AM05 gives Fe2Co in I4/mmm, No. 139 (pressure: 16 GPa) a calculated electronic band gap of 0.00 eV.
HSE06 gives InGeSbSe4 in R3m, No. 160 (+6.75% shear deformation between [11-20] and [0001]) a calculated electronic band gap of 0.22 eV.
HSE06 predicts that SrAl2Te4 in P4/nbm, No. 125 has a calculated electronic band gap of 2.00 eV.
HSE06 predicts that SnC3Si6 in Cm, No. 8 has a calculated electronic band gap of 0.00 eV.
r2SCANh predicts that zinc-blende ZnS in F-43m, No. 216 (under uniaxial strain of -3% in the [001] direction, other dimensions fixed) has a calculated electronic band gap of 3.46 eV. In the lab, ZnS (sphalerite, F-43m) shows a band gap of 3.8 eV (p-type).
optB88-vdW gives Ga2AlP2As in P-3m1, No. 164 a calculated electronic band gap of 0.00 eV.
HISS predicts that Mn2C in Pnnm (remark: doubtful) has a calculated electronic band gap of 0.00 eV.
LDA predicts that Cs2NaGaI4 in P2/m, No. 10 has a calculated electronic band gap of 2.83 eV.
HSE06 predicts that Sc4Zn3CdSn4 in Imm2, No. 44 has a calculated electronic band gap of 0.00 eV.
rev-vdW-DF2 gives V4CP2N in P-3m1, No. 164 a calculated electronic band gap of 0.00 eV.
r2SCAN-L gives In7PAs5Sb in R3m, No. 160 a calculated electronic band gap of 0.00 eV.
SG4 gives Zr2ZnN in P6_3/mmc, No. 194 a calculated electronic band gap of 0.00 eV.
HSE06 predicts that SrZn2Ga in R-3m has a calculated electronic band gap of 0.00 eV.
HSE06 gives Sn3TaC in Pm-3m a calculated electronic band gap of 0.00 eV.
rMS-RPBEl gives LuNi4Al in F-43m, No. 216 a calculated electronic band gap of 0.00 eV.
DD-r2SCANH gives SrHfNb2O8 in P-3m1, No. 164 a calculated electronic band gap of 7.33 eV.
HSE06 predicts that InVO4 in Cmcm (+0.8% uniaxial strain along [100]) has a calculated electronic band gap of 4.69 eV.
HSE06 predicts that K4AuBr2Cl in P2/m, No. 10 (lattice fixed to that of Rb4AuBr2Cl) has a calculated electronic band gap of 3.77 eV.
rVV10 gives NiAs-type titanium monoselenide ((11-20) in-plane biaxial strain of +2%, no out-of-plane cell relaxation) a calculated electronic band gap of 0.00 eV.
HSEsol predicts that Zr4AsC2S in P-6m2 has a calculated electronic band gap of 0.00 eV.
HSE06 predicts that CaPd2Ge2 in I4/mmm, No. 139 has a calculated electronic band gap of 0.00 eV. Measurements on it find a band gap of 0 eV (a metal, no gap).
PBEsol gives In5AlN6 in R3, No. 146 a calculated electronic band gap of 0.26 eV.
HSE06 gives TiPdSi in P-62m, No. 189 (lattice fixed to that of TiCoSi) a calculated electronic band gap of 0.00 eV.
HSE06 predicts that HfCuZn in Immm, No. 71 has a calculated electronic band gap of 0.00 eV.
GW (G0W0@r2SCAN) gives ZnPSeS2 in P-1, No. 2 a calculated electronic band gap of 3.16 eV.
HSE06 gives ordered ZnTe0.5Se0.5 in Cm, No. 8 a calculated electronic band gap of 1.93 eV. Experiment gives ZnTe0.5Se0.5 (alloy, F-43m) a band gap of 2.12 eV.
HISS+SOC predicts that Sc2HfAlC in P4/mmm, No. 123 has a calculated electronic band gap of 0.00 eV.
LDA gives Zr2MgIn in Pmmm, No. 47 a calculated electronic band gap of 0.00 eV.
PBEsol predicts that TiPdPb in F-43m has a calculated electronic band gap of 0.39 eV.
AM05 gives D03 trimanganese silicide (under uniaxial strain of -3.6% in the [001] direction, other dimensions fixed) a calculated electronic band gap of 0.00 eV. Measurements on unstrained Mn3Si (Fm-3m) find a band gap of 0 eV (metallic, no gap).
HSE06 gives Na2Cu2ZrS4 in C2/m, No. 12 a calculated electronic band gap of 0.84 eV.
r2SCAN gives S in Cmcm a calculated electronic band gap of 1.60 eV. When S (Fddd) is measured, the band gap is 2.5 eV.